Calculated properties

## R-Nb2O5
r2SCANh results
computed energy gap: 3.6 eV
measured: Nb2O5 (phase not stated): band gap 3.4 eV (approximate)

## Ga3O3N [R-3m]
HSE06 results
computed minimum direct band gap: 3.47 eV

## CaO
Boltzmann equation in r2SCAN+U+rVV10 results
κ_C/(κ_P + κ_C) at room temperature (r2SCAN+U phonon BTE): 0.49 %
lattice thermal conductivity along the least conductive direction at room temperature (BTE, r2SCAN+U): 31.83 W/m·K
r2SCAN+U Boltzmann-transport phonon thermal conductivity anisotropy factor (highest/lowest direction) at room temperature: 1.00
mean fractional linewidth ⟨Γ/ω⟩ at room temperature from the r2SCAN+U phonon Boltzmann equation: 1.35 %
r2SCAN+U+rVV10 mean lattice thermal conductivity κ_l at room temperature: 31.83 W/m·K
measured: thermal conductivity 30 W/(m K) (300 K)

## Cu2GeS3 [Cmc21]
HSE06 results
computed minimum direct band gap: 1.65 eV
computed band-gap energy (incl. SOC): 1.64 eV
crystal density: 4.39 g/cm^3
E_hull (compound itself excluded from the hull): 5 meV/atom
measured: Cu2GeS3 (Cc): band gap 1.59 eV (exciton photoluminescence); Cu2GeS3 (α, tetragonal): density 4.43 g/cm³ (calculated from X-ray cell)

## PbZrO4 [P2/c]
HSEsol results
mean atomic volume: 13 Å^3/atom

## Ag3Al [P63/mmc], (11-20) surface
r2SCAN results
surface energy per unit area: 1.0 J m⁻²

## Ta2PdAl3 [P63/mmc]
r2SCAN results
mean atomic volume: 15 Å^3/atom

## SrMnPF [P4/nmm]
r2SCAN results
max. atomic moment: 3.74 μ_B
magnetization: 0.00 T
FM stabilisation energy against the most favourable competing order: -559 meV per magnetic atom

## SnSe5 [C2/m], (401) surface
r2SCAN results
remark: may be polar
surface energy per unit area: 0.1 J m⁻²

## Hf4TiN4 [I4/m]
PBEsol results
mean atomic volume: 12 Å^3/atom

## Y2W2O7 [C2/m]
r2SCAN+U results
remark: the magnetic order is undecided
max. atomic moment: 1.46 μ_B
magnetization: 0.00 T
FM stabilisation energy against the most favourable competing order: -7 meV per magnetic atom

## Y2Al3 [Fdd2]
r2SCAN results
r.m.s. velocity on the Fermi surface: 2.93 10⁵ m/s
plasma energy along the a direction: 3.06 eV
ω_p (E ∥ b): 1.99 eV
c-axis plasma energy ħω_p: 2.85 eV

## Cu2TiO3 [Cmc21]
HSE06 results
computed minimum direct band gap: 3.01 eV

## BaCdF4 [C2/c]
r2SCAN+rVV10 results
crystal density: 5.23 g/cm^3
crystal binding energy relative to isolated atoms: 4.51 eV per atom

## orthorhombic CdP2, (110) surface
r2SCAN+rVV10 results
surface energy per unit area: 0.7 J m⁻²

## YTa7O19 [P-6c2]
r2SCAN with the gap of HSE06, with independent particles results
maximum principal index of refraction at λ = 450 nm: 2.30

## TiMo6Ru [P4/mmm]
Meep, on r2SCAN results
polarization extinction ratio (PER) of the wire grid at 365 nm: 41.3 dB
wire-grid polarizer transmittance at 365 nm: 64 %

## Y2SnSe [I41/amd]
Boltzmann equation in the hybrid HSE06 results
remark: without scattering by electrons; metallic, and in good metals electrons carry most of the heat; the lattice part leaves out scattering by electrons, so may be too high
max-to-min anisotropy ratio of the phonon thermal conductivity at room temperature from HSE06 BTE calculations: 1.75
lattice thermal conductivity along the least conductive direction at room temperature (BTE, HSE06): 7.42 W/m·K
κ_l,avg (HSE06, T = 300 K): 11.1 W/m·K

## perovskite NdGaO3
Meep, on r2SCAN with the gap of HSE06 results
polarization extinction ratio (PER) of the wire grid at 193 nm: 5.8 dB
wire-grid polarizer transmittance at 193 nm: 62 %

## HfSi2O6 [C2/c]
r2SCAN results
high-frequency dielectric constant: 2.89
lowest Γ-point optical vibrational wavenumber: 73 1/cm
maximum zone-center phonon frequency with LO-TO splitting: 1218 1/cm

## rock-salt LaSe, gap: HSE06, wavelength: 365, period: 100, width: 30, height: 150
Meep, on PBEsol results
polarization extinction ratio (PER) of the wire grid at 365 nm: 5.2 dB
wire-grid polarizer transmittance at 365 nm: 82 %

## Ti2SnN [P63/mmc]
r2SCAN results
hyperbolic window width ΔE: 0.00 eV
metric chroma (C*): 7
L* value: 78
a*: -3
CIE b*: 6
minimum plasma frequency over polarization directions: 3.26 eV

## Si2ON2 [Cmc21]
r2SCAN+rVV10 results
remark: without LO-TO splitting
highest Γ-point phonon frequency: 1081 1/cm

## Ta4MoC4 [I4/m]
the bands' velocities (r2SCAN, with PBEsol's spin-orbit correction) results
bare plasma frequency from the r2SCAN functional, after any correction for spin-orbit effects: 3.81 eV

## MgSn2As2 [Cmc21], (010) surface
r2SCAN+rVV10 results
surface energy per unit area: 0.7 J m⁻²

## Y3O4Cl [Cmcm]
r2SCAN results
bulk modulus K: 111 GPa

## InZr2Te4 [C2/m]
r2SCAN results
net magnetic moment μ: 0.0 μB/atom

## Ca3WO6 [R-3]
r2SCAN results
mean atomic volume: 14 Å^3/atom
measured: Ca3WO6 (P21/c): volume 12.91 Å³/atom (diffraction)

## PbSe2 [Fd-3m]
r2SCAN results
bulk modulus K: 25 GPa

## Sr5V3O13 [P63/m]
HSE06 results
computed minimum direct band gap: 3.49 eV

## ZrCuGe2 [P4/nmm]
r2SCAN results
crystal density: 7.55 g/cm^3
E_hull (compound itself excluded from the hull): -15 meV/atom
crystal binding energy relative to isolated atoms: 4.84 eV per atom
total DOS at the Fermi energy: 0.40 per eV per atom

## MgHg2Se3 [Imm2]
r2SCANh results
computed minimum direct band gap: 0.98 eV
computed band-gap energy (incl. SOC): 0.89 eV
crystal density: 6.51 g/cm^3
E_hull (compound itself excluded from the hull): 11 meV/atom